Simulation summary

Formula  Symmetry  System  measured  Theory  Remark  Result
wurtzite CuH  -  (11-20) facet, 8.5 Å thick layer  -  rSCAN  -  electron affinity 3.74 eV
Pt3Sn4  R-3m, rhombohedral  -  -  r2SCAN meta-GGA  -  density of states within about 0.4 eV of the Fermi level 0.308 states/eV per atom
CoSn2  I4/mcm, tetragonal  Na substituting for Co, substituted fraction x = 1/8  -  revTPSS  -  density of states within about 0.4 eV of the Fermi level 0.575 states/eV per atom
A15 Mo3Al  Pm-3n  Fe substituting for Mo, 8.33% Fe  -  r2SCAN meta-GGA  -  density of states within about 0.4 eV of the Fermi level 0.536 states/eV per atom
TaTe3  P21/m  neutral Te vacancy (site 5 of 6), 32-atom cell, Ta-rich  -  r2SCAN+D3(BJ)  -  formation energy 1.92 eV
WSTe  -  neutral S-on-W antisite (6-fold site) in a sheet, 36-atom cell  -  optB86b-vdW  -  ionization potential 4.89 eV
layered LiMoO2  R-3m, rhombohedral  -  -  TM  -  density of states within about 0.4 eV of the Fermi level 0.261 states/eV per atom
m-LaVO4  -  -  band gap = 3.4 eV (monoclinic monazite, powder, 300 K, diffuse reflectance)  LDA+U  -  computed widest gap near the Fermi level 3.830 eV; computed gap between filled and empty levels 3.830 eV
Au3GaSn  P21/m  (010) surface, 6.3 Å film  -  r2SCAN meta-GGA  -  surface energy 0.73 J/m2
FeCoPdNi  P4mm, tetragonal  (110) facet, 5.4 Å thick layer  -  DFT (PBEsol)  -  surface energy 2.33 J/m2
Ga3BNAs3  Cm, monoclinic  (010) facet, 7.3 Å thick layer  -  DFT (PBEsol)  -  ionization potential 5.06 eV
Cr2Rh2C  -  thin (10-11)-oriented layer, roughly 9 angstroms thick, using the ordered phase's crystallographic axes  -  OFR2  doubtful  work function 4.61 eV
Fe3Co8Ni2  C2/m  -  -  EAM (force field)  -  volume 11.2 Å³/atom
Ta2WAl  P4/mmm, tetragonal  Zn substituting for Al, substituted fraction x = 1/8  -  vdW-DF3-opt1  -  substitution energy 0.33 eV
Zr2PtSi2  P4/mbm, tetragonal  (100) facet, 6.3 Å thick layer  -  HSE06 hybrid DFT  -  computed smallest direct gap 0.543 eV
Sn3Ge4S3Se4  Cm, monoclinic  Al substituting for Ge (site 2 of 4), substituted fraction x = 1/12  -  SOGGA  doubtful: it includes the strain energy of another functional's geometry  substitution energy -0.34 eV
CaRuO3  P6322  Y substituting for Ca, 1 in 6  -  r2SCAN meta-GGA  -  substitution energy -2.06 eV
HfMoSn2Se8  -  nanosheet  -  HSE06 hybrid DFT  -  density of states within about 0.4 eV of the Fermi level 0.237 states/eV per atom
CrB-type NiB  -  Br substituting for B, substituted fraction x = 1/12  -  optB88-vdW  -  density of states within about 0.4 eV of the Fermi level 0.410 states/eV per atom
ordered Ge0.75Si0.25  R-3, rhombohedral  As substituting for Si, substituted fraction x = 1/16  -  GFN1-xTB (tight binding)  -  density of states within about 0.4 eV of the Fermi level 0.243 states/eV per atom
TiRuSi  Pnma, orthorhombic  (100) facet, 12.1 Å thick layer  -  DFT-LDA  -  work function 4.78 eV
Ca6GeO8  Fm-3m  neutral Li interstitial, 30-atom cell  -  rMS-RPBEl  -  computed widest gap near the Fermi level 1.976 eV; computed gap between filled and empty levels 0.000 eV
Rb2TeSe2  Cmc2_1, orthorhombic  -  -  SG4  -  elastic Debye temperature 163.1 K
Ta8W  I4/mmm  -  -  r2SCAN meta-GGA  -  volume 17.8 Å³/atom